Simulation summary

r2SCAN gives neutral Sr on the Al site in C15 SrAl2 (calculated in a cell of 48 atoms) (remark: doubtful: the average over energy may be far from the value at the Fermi level itself, and can even change the other way) a DOS within ~0.4 eV of E_F of 0.492 states/eV per atom.

LDA predicts that As incorporated on the S sublattice (site 3 of 3) in NbSn2S6 (space group #164) (site fraction 1/24) has a DOS within ~0.4 eV of E_F of 0.226 states/eV per atom.

PBEsol gives a neutral N vacancy (site 2 of 4) in TiMoN2 (space group P3m1) (32-atom cell) a DOS within ~0.4 eV of E_F of 0.566 states/eV per atom.

PBE predicts that ordered Sn0.25Si0.5Ge0.25 (space group #156) (remark: doubtful) has a DOS within ~0.4 eV of E_F of 0.073 states/eV per atom.

r2SCAN gives S incorporated on the As sublattice in SrCu4As2 (space group #166) (site fraction 1/8) a DOS within ~0.4 eV of E_F of 0.211 states/eV per atom.

LAK gives PdPtGeSi (space group Pmn21) a DOS within ~0.4 eV of E_F of 0.247 states/eV per atom.

PBEsol gives ordered Rb0.5K0.5Ba3 (space group #187) a DOS within ~0.4 eV of E_F of 1.582 states/eV per atom.

revPBE gives neutral Cu on the Pt site in PtCuAl3 (space group #156) (calculated in a cell of 30 atoms) a DOS within ~0.4 eV of E_F of 0.230 states/eV per atom.

LDA predicts that neutral Se on the S site in TiSSe (space group #164) (calculated in a cell of 24 atoms) has a DOS within ~0.4 eV of E_F of 0.296 states/eV per atom.

r²SCAN+rVV10 gives substitutional Pt in hcp Au (space group #194) (site fraction 1/36) a DOS within ~0.4 eV of E_F of 0.261 states/eV per atom.

rSCAN gives Zr3Tl (space group #223) a DOS within ~0.4 eV of E_F of 0.936 states/eV per atom.

RPBE gives fcc Ni a DOS within ~0.4 eV of E_F of 1.563 states/eV per atom, a spin polarization around the Fermi energy of -72.96 % and a largest atomic spin magnetic moment of 0.704 μ_B. In the lab, it shows an ordered moment of 0.6 μB (for Ni, reduced to saturation at 0 K).